Calculations on a Cd₂OSe(100) slab (space group Cmc2₁, #36) (5.6 Å film) with GGA-PBEsol yield an electron affinity of 4.53 eV.
With SCAN+rVV10, we obtain for Pd₂In₃ (space group P3̄m1, #164) a density of states within about 0.2 eV of the Fermi level of 0.267 states/eV per atom.
Calculations on a LaZnAl(001) slab (space group Pnma, #62) (11.2 Å film) with r²SCAN yield a surface energy of 1.41 J/m².
With GGA-PBEsol, we obtain for Lu₂SbPO₈ (space group P4̄2m, #111) a mean electronic relative permittivity of 4.261, a long-wavelength refractive index (mean over directions) of 2.064 and a birefringence (extraordinary less ordinary index) of 0.022.
With GGA-PBEsol, we obtain for the (100) surface of LaRhPdIn2 (space group P4/nmm) (4.5 Å film) a surface energy of 0.89 J/m².
With GGA-PBEsol, we obtain for a RuRhAl₂(110) slab (space group Fm3̄m, #225) (10.5 Å film) a surface energy of 2.50 J/m².
With r²SCAN, we obtain for LaBiO₂Te (space group P2₁/m, #11) a volume of 23.3 Å³ per atom.
Calculations on TaNb₂ (space group Cmmm, #65) with LDA (remark: doubtful: it includes the strain energy of another functional's geometry) yield an energy of formation of 0.03 eV per atom.
With SevenNet-0 (machine-learned potential), we obtain for RhPd₃As₈ (space group R3̄, #148) a volume of 18.6 Å³ per atom.
With GGA-PBEsol, we obtain for a neutral hafnium vacancy defect (site 2 of 3) in Hf₂SnGeO₈ (space group Pmmm, #47) (24-atom cell, from the pure elements) a defect formation energy of 17.03 eV.
With HSE, we obtain for a MnNi₃Ga₂(112̄0) slab (space group P3̄m1, #164) (8.1 Å film) a density of states within about 0.2 eV of the Fermi level of 0.252 states/eV per atom, a spin polarisation near the Fermi level of -2.82 % and a largest spin moment on one atom of 4.335 μB.
With TPSS, we obtain for Au substituting for Hg in Ag2HgSnSSe3 (space group Cm) (1 in 4) (remark: doubtful: it includes the strain energy of another functional's geometry) a substitution energy of 1.09 eV.
Calculations on barium replacing rubidium in Rb₂CdFCl₃ (space group Immm, #71) (1 in 10) with optB88-vdW (remark: doubtful: it includes the strain energy of another functional's geometry) yield a substitution energy of -1.05 eV.
Calculations on cadmium replacing magnesium (next to 12 Cu and 4 Mg) in SrMg₃Cu₈ (space group P3m1, #156) (1 in 9) with mBEEF yield a density of states within about 0.4 eV of the Fermi level of 0.325 states/eV per atom.
With GGA-PBEsol, we obtain for Hg2Zn2S2TeSe (space group Cm) a highest zone-centre vibration of the computed cell of 269.0 cm⁻¹ and an energy of mixing from HgZnSSe and HgZnSTe in the Cm structure of 5.655 meV/atom.
With HSE, we obtain for tin replacing indium in InGa₅BAs₇ (space group R3m, #160) (1 in 4) a calculated widest gap near the Fermi level of 0.465 eV and a calculated gap between filled and empty levels of 0.000 eV.
With HSE, we obtain for a neutral As-on-In antisite in In2Ga2AlAs5 (space group I-4m2) (30-atom cell) a calculated widest gap near the Fermi level of 0.620 eV and a calculated gap between filled and empty levels of 0.620 eV.
With HSE, we obtain for an ultrathin sheet of SnBr₂ (stannous bromide) (space group P3̄m1, #164) (2 layers) a calculated band gap of 2.84 eV. In experiments on bulk SnBr2 (Pnma), the band gap is 3.4 eV (powder, 300 K, diffuse reflectance).
Calculations on a Li₈Pb₃(110) slab (space group C2/m, #12) (4.0 Å film) with r²SCAN yield a mean distance to the nearest neighbour of 2.825 Å, a distance between the film's outermost nuclei of 3.837 Å and a shortest distance between two atoms of 2.658 Å.
Calculations on niobium replacing zirconium (site 1 of 3) in ZrVN₂ (space group P3m1, #156) (16.7% Nb) with MS0 yield a density of states within about 0.4 eV of the Fermi level of 0.551 states/eV per atom.
Calculations on Hf3IrAu2Al3 (space group P-62m) with HSE yield a calculated band gap of 0.00 eV.
With r²SCAN, we obtain for a neutral antimony vacancy defect (4-fold site) in CePdSb₂ (space group P4/nmm, #129) (32-atom cell) a mean outward shift of the defect site's first shell of neighbours of -0.314 Å and a largest shift of a host atom of 0.316 Å.
With SevenNet-0 (machine-learned potential), we obtain for manganese replacing tungsten in WMo₅Al₂ (space group P4̄m2, #115) (1 in 4) a substitution energy of 0.28 eV.
Calculations on a Rb₄KF₅(100) slab (space group I4/mmm, #139) (7.9 Å film) with r²SCAN yield a surface energy of 0.38 J/m².
Calculations on Y8RuIrSe6 (space group Immm) with r²SCAN yield a volume of 24.5 Å³ per atom.
With r²SCAN, we obtain for TiCu₂ (space group P6₃/mmc, #194) a volume of 13.4 Å³ per atom.
With WC, we obtain for Ni₃Cu (space group R3̄m, #166) a density of states within about 0.2 eV of the Fermi level of 1.369 states/eV per atom, a mean Fermi velocity of 2.514 10⁵ m/s, a spin polarisation near the Fermi level of -72.57 % and a largest spin moment on one atom of 0.616 μB.
With GGA-PBEsol, we obtain for a Mg₄RhCu(100) slab (space group I422, #97) (9.5 Å film) a work function of 3.44 eV.
Calculations on a neutral oxygen vacancy defect in Ba₃Bi₄O₁₂ (space group Im3̄, #204) (38-atom cell, from the pure elements) with r²SCAN (remark: doubtful: it includes the strain energy of another functional's geometry) yield a defect formation energy of 1.33 eV.
With GGA-PBEsol, we obtain for ZnSnO₃ (zinc metastannate) (space group C2, #5) (remark: doubtful) a hole mass (harmonic mean over directions) of 1.423 m_e.
With GGA-PBEsol, we obtain for Li₂CdSiSeS₂Te (space group P1, #1) an energy of mixing from Li2CdSiSe3Te and Li2CdSiS3Te in the Cm structure of -3.191 meV/atom.
With r²SCAN, we obtain for copper replacing palladium (site 1 of 4) in Pd₉Au₂Zn (space group P4/mmm, #123) (1 in 18) a substitution energy of -0.14 eV.